AuBiO₂ (P2₁/m, monoclinic), (110) surface plane, 9.2-Å-thick slab by OFR2 → E_vac − E_VBM 5.64 eV
Rh₂B (Pnma, orthorhombic), (010) surface plane, 5.7-Å-thick slab by r2SCAN+D3(BJ) → D(E) averaged from about 0.2 eV below to about 0.2 eV above EF 1.002 states/eV per atom
Cd₂Hg₃S₃Se₂ (Imm2, orthorhombic) by PBEsol → incompressibility 57 GPa
Hf₄Nb₂Al₃C₃ (C2/c, monoclinic), neutral C-on-Al antisite (site 1 of 2), 24-atom supercell by PBEsol → D(E) averaged from about 0.4 eV below to about 0.4 eV above EF 0.361 states/eV per atom
Hf₂Zr₂NbS₁₀ (P3m1, trigonal), neutral vacancy on the Hf sublattice (site 2 of 2), 45-atom supercell by HISS (remark: doubtful: the cells may differ in a second way, such as a distortion that only some of them made, so their differences needn't come from the stated change) → D(E) averaged from about 0.4 eV below to about 0.4 eV above EF 0.038 states/eV per atom
alpha-quartz germania (P3₁21, trigonal), Li at the Ge position, site fraction 1/9 by HSE06 → substitutional energy 7.07 eV
SrAg₂Bi₂ (P4/nmm, tetragonal), (100) surface plane, 4.7-Å-thick slab by r²SCAN → computed electronic band gap 0.00 eV
Pt4S2Se3Te3 (P1), neutral S interstitial, 24-atom cell, from the pure elements by HSE06+D3(BJ) (remark: doubtful: it includes the strain energy of another functional's geometry) → formation enthalpy 0.58 eV
VW₈ (I4/mmm, tetragonal), (100) surface plane, 14.1-Å-thick slab by PBEsol → D(E) averaged from about 0.2 eV below to about 0.2 eV above EF 0.746 states/eV per atom
Mg2Nb2O7 (C2/m), (110) surface, 10.4 Å film by PET-MAD-S 1.6 (machine-learned potential) → surface energy 0.71 J/m²
TaMoFe₄ (P3̄m1, trigonal) by EAM (force field) → incompressibility 216 GPa
BaMg2Bi2 (I4/mmm), (101) surface, 8.8 Å film by HSE06 → surface energy 0.45 J/m²
BaZnGe, (11-20) film, about 9 Å thick, with Sr for the outermost Ba by optB88-vdW → E_vac − E_VBM 3.23 eV
Ba₅SnS₆ (C2/m, monoclinic), (010) surface plane, 6.6-Å-thick slab by SCAN+rVV10 → E_vac − E_VBM 2.96 eV
Rb₂KTlBr₄ (P2/m, monoclinic), neutral vacancy on the Br sublattice (next to 2 K, 3 Rb and 1 Tl), 32-atom supercell by PBEsol → net spin magnetisation per cell 1 μB, largest atomic spin magnetic moment 0.171 μB
BaSrPBr (R3m, rhombohedral), (112̄0) surface plane, 4.5-Å-thick slab by PBEsol+D3(BJ) → computed electronic band gap 1.41 eV
Mg₇Sc₇PSe₁₃ (R3, rhombohedral) by LDA → D(E) averaged from about 0.4 eV below to about 0.4 eV above EF 0.517 states/eV per atom
InAl₄AsPSb₃ (Cm, monoclinic) by optB88-vdW (remark: doubtful) → conduction-band effective mass 0.23 m_e
ZrInSeS (R3m, rhombohedral), (112̄0) surface plane, 7.2-Å-thick slab by optB86b-vdW → D(E) averaged from about 0.2 eV below to about 0.2 eV above EF 0.419 states/eV per atom
Pd₄Cu₃In₂ (C2/m, monoclinic), (100) surface plane, 8.0-Å-thick slab by LDA (remark: doubtful: it includes the strain energy of another functional's geometry) → surface energy 1.68 J/m²
cubic BZO, Si at the O position, with 4.17% silicon by HSE06 → computed maximum gap around the Fermi energy 1.702 eV, computed HOMO-LUMO gap 1.528 eV, net spin magnetisation per cell 2 μB, largest atomic spin magnetic moment 0.733 μB [observed: undoped BaZrO3 (Pm-3m): band gap 4.97 eV (powder, 295 K, diffuse reflectance)]
CdZnSiGeAs₄ (I4̄, tetragonal) by r²SCAN → elastic constant C44 51.18 GPa, ω_max(Γ) of the simulation cell 376.2 cm^-1, mixing enthalpy with respect to I4̄ CdZnSi₂As₄ and I4̄ CdZnGe₂As₄ 1.910 meV atom⁻¹, polycrystalline Poisson's ratio ν (Hill average) 0.265, polycrystalline longitudinal elastic wave velocity vl 4.841 km/s, transverse wave speed cT in a polycrystalline solid 2.739 km/s
1T-zirconium ditelluride, Ti at the Zr position, with 11.1% titanium by r2SCAN+D3(BJ) → D(E) averaged from about 0.4 eV below to about 0.4 eV above EF 0.278 states/eV per atom
Ca2MnWO6 (P21/c), neutral O interstitial, 40-atom cell, from the pure elements by BEEF-vdW (remark: not the ground state; doubtful: it includes the strain energy of another functional's geometry) → formation enthalpy 0.33 eV
Ti2Al3 (I4/mmm), (100) surface, 7.0 Å film by PBEsol → workfunction 3.65 eV
LaIr₂B₂C (I4/mmm, tetragonal), (100) surface plane, 5.8-Å-thick slab by HSE06 → computed electronic band gap 0.00 eV
TaSn2 (P3112), neutral Ta-on-Sn antisite, 27-atom cell, Ta-rich by PBEsol → formation enthalpy 0.70 eV
MoNi2Si3 (Pmc21), Fe substituting for Mo, 1 in 4 by vdW-DF2 → D(E) averaged from about 0.4 eV below to about 0.4 eV above EF 0.383 states/eV per atom, spin polarisation in the vicinity of the Fermi level 4.75 %, net spin magnetisation per cell 1.473 μB, largest atomic spin magnetic moment 1.286 μB
MnFeSi₄ (P4/mmm, tetragonal), Pb at the Si position (next to 4 Mn and 1 Si), site fraction 1/36 by r²SCAN → D(E) averaged from about 0.4 eV below to about 0.4 eV above EF 0.307 states/eV per atom, spin polarisation in the vicinity of the Fermi level -4.63 %, largest atomic spin magnetic moment 1.272 μB
La₄Ag₃Sn (I4/mmm, tetragonal) by PET-OMat-S (machine-learned potential) → incompressibility 48 GPa
SrCuBi (P63/mmc), (11-20) surface, 4.6 Å film by r²SCAN → surface energy 0.69 J/m²
Mg₂BN₂Br (C2/c, monoclinic), (010) surface plane, 9.9-Å-thick slab by HSE06 → E_vac − E_VBM 5.96 eV